First-principles data

formula & symmetry & system & method & remark & result & experimental value \\
\hline
Ag2CdGeS4 & I-42m & - & HSE06 & - & calculated widest gap near the Fermi level 1.651 eV; calculated gap between filled and empty levels 1.651 eV & Ag2CdGeS4 (Pna21): band gap 2.32 eV (UV/vis/NIR diffuse reflectance) \\
BaZn2AlSn & I4mm & (100) surface, 9.2 Å film & r²SCAN & - & density of states within about 0.2 eV of the Fermi level 0.425 states/eV per atom & - \\
AgSbTe2 & C2/m & - & r²SCAN & - & lattice constant a 7.522 Å; lattice constant b 4.327 Å; lattice constant c 7.402 Å; density 7.116 g/cm³; mean distance to the nearest neighbour 3.018 Å; β of the conventional cell 110.1 ° & AgSbTe2 (Fm-3m): density 7.12 g/cm³ (X-ray density) \\
Ti4CuGa5 & P4/m & (110) surface, 8.8 Å film & HSE06 & - & density of states within about 0.2 eV of the Fermi level 0.489 states/eV per atom & - \\
MgCd2SSe2 & Imm2 & - & LDA & - & calculated widest gap near the Fermi level 0.941 eV; calculated gap between filled and empty levels 0.941 eV & - \\
ordered Hf0.75Zr0.25N & R3m & neutral missing nitrogen atom (v_N) (site 3 of 4), 32-atom cell & r²SCAN & - & density of states within about 0.4 eV of the Fermi level 0.330 states/eV per atom & - \\
In12SnBi3 & P4/mmm & - & rMS-RPBEl & doubtful & density of states within about 0.4 eV of the Fermi level 0.460 states/eV per atom & - \\
high-pressure clinoenstatite (MgSiO3) & C2/c & C substituting for O (4-fold site), 4.17% C & DSH & - & calculated widest gap near the Fermi level 5.918 eV; calculated gap between filled and empty levels 5.918 eV; net spin moment of the cell 2 μB; largest spin moment on one atom 0.978 μB & undoped MgSiO3 (enstatite, Pbca): band gap 8.8 eV (300 K, normal-incidence specular reflectance) \\
KPtF6 & - & slab model of the (11-20) surface, about 7 Å thick & AM05 & - & work function 8.16 eV & - \\
YNbSn & P4/nmm & neutral native yttrium interstitial (Y_i), 24-atom cell & HSE06 & - & density of states within about 0.4 eV of the Fermi level 0.517 states/eV per atom & - \\
Hf2WIrO8 & Cmm2 & - & MACE-MPA-0 (machine-learned potential) & without LO-TO splitting & highest zone-center phonon frequency 688 cm⁻¹ & - \\
Fe2Pt2PdNi2 & C2/m & - & r²SCAN & - & volume 13.2 Å³ per atom & - \\
ordered In0.6Al0.4P0.4As0.6 & Imm2 & (100) surface, 8.2 Å film & HISS & - & ionization potential 5.84 eV & - \\
RhNiCu2 & R-3m & (11-20) surface, 5.1 Å film & PBEsol & - & density of states within about 0.2 eV of the Fermi level 1.293 states/eV per atom; spin polarisation near the Fermi level -50.52 %; largest spin moment on one atom 0.833 μB & - \\
ordered SnCdSTe0.75Se0.25 & Fmm2 & - & MACE-MPA-0 (machine-learned potential) & - & volume 26.5 Å³ per atom & - \\
TaTi3Co12 & Immm & - & r²SCAN & doubtful & formation energy -0.13 eV per atom & - \\
Mo2AsP & P-6m2 & neutral Mo-on-As antisite, 36-atom cell, from the pure elements & HSE06 & doubtful: it includes the strain energy of another functional's geometry & formation energy 3.93 eV & - \\
half-Heusler VRuSb & - & - & HISS & - & calculated smallest direct gap 1.912 eV & - \\
Mg2InPN4 & Pmn21 & - & vdW-DF-cx & - & calculated band gap 1.72 eV & - \\
YAgSSe & R-3m & (10-11) surface, 11.2 Å film & r²SCAN & - & mean distance to the nearest neighbour 2.607 Å; distance between the film's outermost nuclei 10.81 Å; shortest distance between two atoms 2.491 Å & - \\
Ba2MgAg2 & P4/mbm & - & r²SCAN & - & lattice constant a 8.494 Å; lattice constant c 4.666 Å & - \\
ZrB2 & P-3m1 & - & OFR2 & - & density of states within about 0.4 eV of the Fermi level 0.098 states/eV per atom & - \\
Cu2GeS3 & Imm2 & Si substituting for Ge, 1 in 5 & optPBE-vdW & doubtful: it includes the strain energy of another functional's geometry & substitution energy -0.69 eV & - \\
ZnTiN2 & I-42d & - & r²SCAN & - & calculated widest gap near the Fermi level 1.987 eV; calculated gap between filled and empty levels 1.987 eV & - \\
Sr4As2Te & I41/amd & neutral Te-on-As antisite, 28-atom cell, from the pure elements & SevenNet-0 (machine-learned potential) & - & formation energy -1.27 eV & - \\
ordered Sn0.8Ge0.2SSe & - & neutral missing sulfur atom (v_S) (site 2 of 5) in a sheet, 30-atom cell & LDA & doubtful & electron affinity 5.44 eV & - \\
Ca4ZnAl & P4/mmm & neutral aluminum antisite on the zinc site (Al_Zn), 24-atom cell, from the pure elements & HSE06 & doubtful: it includes the strain energy of another functional's geometry & formation energy 0.06 eV & - \\
CaZr2Pd9 & P4/mmm & - & PBEsol & - & density of states within about 0.4 eV of the Fermi level 0.479 states/eV per atom & - \\
AgSn5 & Cmmm & (100) surface, 7.5 Å film & GAM & - & work function 3.71 eV & - \\
ordered YGa0.2Al0.8 & P4/mmm & (110) surface, 7.5 Å film & r²SCAN & - & work function 3.69 eV & - \\
K2SCl6 & Fm-3m & selenium at the chlorine position (Se_Cl), 1 in 24 & SCAN+rVV10 & - & calculated widest gap near the Fermi level 1.561 eV; calculated gap between filled and empty levels 0.000 eV & - \\
AlCu & P21/m & (010) surface, 6.0 Å film & r²SCAN & - & work function 4.71 eV & - \\